Calculated properties

Within PBE, Ti substituting for Hf (Ti_Hf) in ordered Hf0.5Zr0.5O2 (space group Cmmm) (substitution level 1/4) is found to have a lattice parameter along the a axis of 6.869 Å, a b of 6.884 Å, a c-axis length of 3.218 Å, a ⟨dNN⟩ (dopant site, 6-fold coordination) of 2.011 Å and a change in cell volume per atom of -2.102 %.
Ni substituting for Co (Ni_Co) in RhCo (space group P-6m2) (doped with 5.56% nickel and biaxially strained by +2% in the (0001) plane) was studied in PBEsol, where its lattice parameter along the a axis equals 2.672 Å, its c-axis length equals 4.084 Å, its ⟨dNN⟩ (dopant site, 12-fold coordination) equals 2.618 Å and its change in cell volume per atom equals -0.057 %.
Within r2SCAN, quartz-type GeO2 is found to have a lattice parameter along the a axis of 4.989 Å, a c-axis length of 5.681 Å, a crystal density of 4.256 g/cm^3, an average nearest-neighbour interatomic distance of 1.746 Å and a shortest nearest-neighbor distance of 1.746 Å. In the lab, GeO2 (P3221) shows a = 4.972, c = 5.684 Å (trigonal, C8 type) and a density of 4.21 g/cm³ (trigonal).
Within PBEsol, Mn substituting for Mo (Mn_Mo) in C15 ZrMo2 (space group Fd-3m) (substitution level 1/16) is found to have a lattice parameter along the a axis of 7.500 Å, a ⟨dNN⟩ (dopant site, 6-fold coordination) of 2.596 Å and a change in cell volume per atom of -1.295 %.
Within PBE, gamma′-Cu3Al is found to have a lattice parameter along the a axis of 4.237 Å, a b of 5.207 Å and a c-axis length of 4.523 Å.
LaAgO2 (space group R-3m) was studied in PBE, where its lattice parameter along the a axis equals 3.837 Å and its c-axis length equals 18.54 Å.
CaF2-type PtAl2 was studied in r2SCAN, where its lattice parameter along the a axis equals 5.901 Å, its crystal density equals 8.050 g/cm^3, its average nearest-neighbour interatomic distance equals 2.555 Å and its shortest nearest-neighbor distance equals 2.555 Å. In experiments on PtAl2 (Fm-3m), a = 5.922 Å (cubic) and the density is 7.963 g/cm³ (X-ray).
Within PBEsol, Au substituting for Co in Fe6CoPt (space group P4/mmm) (1 in 4) is found to have a lattice parameter along the a axis of 4.048 Å, a c-axis length of 5.871 Å, a ⟨dNN⟩ (dopant site, 8-fold coordination) of 2.536 Å and a change in cell volume per atom of 2.050 %.
Within r2SCAN, Sn substituting for Si (Sn_Si) in ordered Ge0.75Si0.25 (space group C2/m) (substitution level 1/12) is found to have a lattice parameter along the a axis of 13.21 Å, a b of 3.988 Å, a c-axis length of 6.893 Å, a ⟨dNN⟩ (dopant site, 4-fold coordination) of 2.580 Å and a change in cell volume per atom of 1.285 %.
WZ InP was studied in PBE, where its lattice parameter along the a axis equals 4.198 Å and its c-axis length equals 6.888 Å. Experimentally, InP (P63mc) has a = 4.142, c = 6.801 Å (nanostructure, X-ray diffraction).
Within PBE, Ga2AlN2P (space group I-4m2) is found to have a lattice parameter along the a axis of 3.440 Å, a c-axis length of 14.10 Å, a crystal density of 4.486 g/cm^3, an average nearest-neighbour interatomic distance of 2.037 Å and a N–neighbour distance averaged over the 4 closest atoms of 1.996 Å.
Mn substituting for Cu (Mn_Cu) (next to 2 Ag, 6 Cu and 4 Pt) in PtAgCu2 (space group Pmm2) (doped with 12.5% manganese) was studied in r2SCAN, where its lattice parameter along the a axis equals 2.771 Å, its b equals 3.761 Å, its c-axis length equals 5.453 Å, its ⟨dNN⟩ (dopant site, 12-fold coordination) equals 2.709 Å and its change in cell volume per atom equals 1.379 %.
Ga2AlSb3 (space group P3m1) was studied in PBEsol, where its lattice parameter along the a axis equals 4.339 Å and its c-axis length equals 10.60 Å.
Within PBE, orthorhombic tridymite (SiO2) (space group C2221) is found to have a lattice parameter along the a axis of 5.033 Å, a b of 8.908 Å, a c-axis length of 8.409 Å, a crystal density of 2.117 g/cm^3, an average nearest-neighbour interatomic distance of 1.631 Å and a shortest nearest-neighbor distance of 1.625 Å. As measured, it has a = 5.034, b = 8.755, c = 8.212 Å (diffraction, on the paper's own axes) and a density of 2.26 g/cm³ (α-tridymite, natural mineral).
Nb substituting for Ta (Nb_Ta) (site 2 of 2) in Ta4VC5 (space group R-3m) (substitution level 1/16) was studied in PBEsol (remark: doubtful: the cells may differ in a second way, such as a distortion that only some of them made, so their differences needn't come from the stated change), where its lattice parameter along the a axis equals 3.109 Å, its c-axis length equals 37.76 Å, its ⟨dNN⟩ (dopant site, 6-fold coordination) equals 2.227 Å and its change in cell volume per atom equals 0.079 %.
Within PBE, Pb substituting for Ti (Pb_Ti) (site 2 of 2) in ordered Hf0.5Ti0.5N (space group P2/m) (substitution level 1/6) is found to have a lattice parameter along the a axis of 4.485 Å, a b of 4.489 Å, a c-axis length of 7.161 Å, a ⟨dNN⟩ (dopant site, 6-fold coordination) of 2.430 Å and a change in cell volume per atom of 5.995 %.
Mg substituting for In (Mg_In) in ScInSi2O7 (space group C2) (substitution level 1/4) was studied in r2SCAN, where its lattice parameter along the a axis equals 6.530 Å, its b equals 8.586 Å, its c-axis length equals 4.705 Å, its ⟨dNN⟩ (dopant site, 6-fold coordination) equals 2.139 Å and its change in cell volume per atom equals -0.589 %.
AuGa2 (space group Fm-3m) was studied in r2SCAN, where its lattice parameter along the a axis equals 6.105 Å, its crystal density equals 9.821 g/cm^3, its average nearest-neighbour interatomic distance equals 2.643 Å and its Ga–neighbour distance averaged over the 4 closest atoms equals 2.643 Å. Experimentally, AuGa2 (Fm-3m) has a = 6.075 Å (fluorite type).
Nb2O5 (space group Pmmn) was studied in PBEsol, where its lattice parameter along the a axis equals 3.821 Å, its b equals 12.89 Å, its c-axis length equals 3.951 Å, its crystal density equals 4.535 g/cm^3, its average nearest-neighbour interatomic distance equals 1.861 Å and its shortest nearest-neighbor distance equals 1.788 Å. Experimentally, Nb2O5 (phase not stated) has a density of 4.47 g/cm³ (theoretical (fully dense)).
Bi substituting for Sn (Bi_Sn) in ordered Sn0.5Si0.5O2 (space group Cmmm) (substitution level 1/4) was studied in PBEsol, where its lattice parameter along the a axis equals 6.347 Å, its b equals 6.515 Å, its c-axis length equals 2.994 Å, its ⟨dNN⟩ (dopant site, 6-fold coordination) equals 2.163 Å and its change in cell volume per atom equals 3.669 %.
Sb substituting for Ge in Sn2CGe (space group P-4m2) (1 in 8) was studied in PBE, where its lattice parameter along the a axis equals 3.993 Å, its c-axis length equals 5.775 Å, its ⟨dNN⟩ (dopant site, 4-fold coordination) equals 2.785 Å and its change in cell volume per atom equals 1.924 %.
Within PBE+D3(BJ), vanadium substituting for Mo in ordered Mo0.5W0.5S2 (space group P-6m2) (substitution level 1/4) is found to have a lattice parameter along the a axis of 3.157 Å, a c-axis length of 11.93 Å, a ⟨dNN⟩ (dopant site, 6-fold coordination) of 2.348 Å and a change in cell volume per atom of -1.066 %.
Within PBE+D3(BJ), Hf2TiSe6 (space group C2/m) is found to have a lattice parameter along the a axis of 13.59 Å, a b of 3.643 Å, a c-axis length of 8.708 Å and a cell angle beta (conventional cell) of 105.9 degrees.
Bi substituting for Ge (Bi_Ge) in PtPdGeSi (space group P21/m) (substitution level 1/8) was studied in PBEsol, where its lattice parameter along the a axis equals 5.649 Å, its b equals 3.642 Å, its c-axis length equals 6.156 Å, its ⟨dNN⟩ (dopant site, 8-fold coordination) equals 2.835 Å and its change in cell volume per atom equals 2.789 %.